Simulation summary

PBE run on FeSe, isolated sheet (remark: doubtful) finished: lowest Γ-point phonon frequency excluding acoustic modes (imaginary reported as negative) = 143.3 cm-1
PBEsol run on L10 FeNi (space group P4/mmm), +2% biaxial strain in the (001) plane finished: V/N = 11.0 Å^3/atom; vs experimental value: unstrained FeNi (P4/mmm): volume = 11.49 Å³/atom (diffraction)
PET-OMat-S+D3(BJ) (machine-learned potential) run on Sc2InAlN4 (space group R-3m), +2.4% biaxial strain in the (0001) plane finished: strain energy = 17.46 meV/atom, mean in-plane normal stress in the tension-positive convention = 10.41 GPa
PBE run on D023 Al₃Hf (remark: doubtful: it includes the strain energy of another functional's geometry) finished: E_f = -0.40 eV per atom; vs experimental value: formation enthalpy = -148 kJ/mol (powder, 300 K, high-temperature direct drop calorimetry)
r2SCAN run on KFeSe2 (space group C2/c) (remark: not the ground state) finished: DOS near E_F (about ±0.2 eV) = 0.308 states/eV per atom, spin polarization near the Fermi level = 98.23 %, max. atomic spin moment m_s = 2.776 Bohr magnetons; vs experimental value: ordered moment = 3 μB (powder, for Fe, neutron diffraction)
LDA run on TiPbBr₆, isolated sheet, +0.8% uniaxial strain along a shortest lattice vector finished: harmonic average of the effective mass of holes over crystal directions = 0.908 m_e, strain energy = 0.033 meV/atom, in-plane uniaxial stress (+ tensile, − compressive) = 0.046 N/m
PBEsol run on GaIn₅N₆ (space group P3m1), -2% uniaxial strain along [11-20] finished: V/N = 14.7 Å^3/atom
PBE run on TiNiAl2 (space group Pmc21), +3% biaxial strain in the (100) plane finished: DOS near E_F (about ±0.2 eV) = 0.830 states/eV per atom, strain energy = 15.30 meV/atom, mean in-plane normal stress in the tension-positive convention = 5.345 GPa
PET-MAD-S 1.6+D3(BJ) (machine-learned potential) run on β-SiBr₄, +1.5% biaxial strain in the (100) plane finished: V/N = 33.9 Å^3/atom; vs experimental value: unstrained SiBr4 (P21/c): volume = 33.91 Å³/atom (147 K, diffraction)
PET-OMat-S (machine-learned potential) run on CrTiN₂ (space group P3m1), +1.5% uniaxial strain along [0001] finished: strain energy = 1.651 meV/atom, uniaxial stress (tension positive) = 2.661 GPa
PBEsol run on Pt₃ZrSi₄ (space group Pm), +3% biaxial strain in the (001) plane finished: lattice parameter a = 5.858 Å, lattice constant b = 3.733 Å, unit-cell parameter c = 5.930 Å, density = 10.10 g/cc, mean distance to the closest neighbouring atom = 2.467 Å, smallest first-neighbour distance of platinum = 2.399 Å
PBEsol run on VW₂HfN₂ (space group P4mm), at 2 GPa finished: DOS near E_F (about ±0.2 eV) = 0.410 states/eV per atom
PBEsol run on Ni₃Pd₂PtCo₂ (space group Pmm2), +1.5% shear strain between [001] and [100] finished: mean distance to the closest neighbouring atom = 2.520 Å, smallest first-neighbour distance of nickel = 2.497 Å, maximum first-shell bond length around nickel = 2.666 Å
PBE run on ZrTi₂N₃ (space group I4/mmm) finished: calculated electronic band gap = 0.00 eV
MACE-MPA-0 (machine-learned potential) run on Rb₃Cl₂Br (space group P6̄m2), -1.2% uniaxial strain along [0001] finished: V/N = 38.4 Å^3/atom
rev-vdW-DF2 run on ordered W₀.₂₅Mo₀.₇₅S₂ (space group Pm) finished: V/N = 18.2 Å^3/atom
r2SCAN run on geversite (PtSb₂), +3% biaxial strain in the (001) plane finished: calculated electronic band gap = 0.00 eV; vs experimental value: unstrained PtSb2 (Pa-3): band gap = 0.11 eV (single crystal, thermal gap, resistivity)
Stillinger-Weber (force field) run on ZnCdSeTe (space group R3m), -3.6% biaxial strain in the (10-10) plane finished: V/N = 26.9 Å^3/atom
PBE run on Co₉V₂Ti (space group R3m) finished: magnetization M = 0.00 Bohr magnetons per atom
TPSS run on rock-salt LiBr (space group Fm-3m), at 10 GPa finished: calculated direct band gap = 6.311 eV; vs experimental value: LiBr (rock salt, Fm-3m) at ambient pressure: band gap = 7.6 eV (mostly low-temperature values)
PBEsol run on Al₇Ir (space group C2/m), at 3 GPa finished: DOS near E_F (about ±0.2 eV) = 0.416 states/eV per atom
PBE0@PBE run on BiCl₃, isolated sheet finished: IP = 8.72 eV
PBEsol run on Zn₂Cu₃O₅ (space group R3̄m) finished: E_f = -0.77 eV per atom
rSCAN run on V₂ZrN₃ (space group I4/mmm) finished: DOS near E_F (about ±0.2 eV) = 0.627 states/eV per atom
LDA run on Ga2NP (space group R3m) finished: V/N = 15.3 Å^3/atom
PBEsol run on Bi2RuFeO6 (space group R3) finished: V/N = 12.1 Å^3/atom
SevenNet-l3i5 (machine-learned potential) run on Ti₂TaHfO₈ (space group Cmmm) (remark: without LO-TO splitting) finished: highest Γ-point phonon frequency = 690 cm-1
MACE-MPA-0 (machine-learned potential) run on NbTaO₅ (space group Pmn2₁), -1% uniaxial strain along [010] finished: strain energy = 1.019 meV/atom, uniaxial stress (tension positive) = -2.364 GPa
PBE run on AlB₄N₃Sb₂ (space group Cm) (remark: doubtful: it includes the strain energy of another functional's geometry) finished: E_f = -0.33 eV per atom
PBE run on SnSi₃CGe₃ (space group Amm2) finished: E_f = 0.40 eV per atom
PBE run on vacancy-ordered double perovskite Cs2PbCl6 (space group Fm-3m), +1.5% uniaxial strain along [111] finished: strain energy = 0.181 meV/atom, uniaxial stress (tension positive) = 0.176 GPa
PBEsol run on sidorenkite (MnNa₃CPO₇), +2% uniaxial strain along [001] finished: lattice parameter a = 5.112 Å, lattice constant b = 6.658 Å, unit-cell parameter c = 9.151 Å, density = 2.974 g/cc, mean distance to the closest neighbouring atom = 1.699 Å, smallest first-neighbour distance of phosphorus = 1.548 Å; vs experimental value: MnNa3CPO7 (P21/m): a = 8.986, b = 6.736, c = 5.16 Å (300 K, powder X-ray diffraction, on the paper's own axes); unstrained MnNa3CPO7 (sidorenkite, P21/m): density = 2.9 g/cm³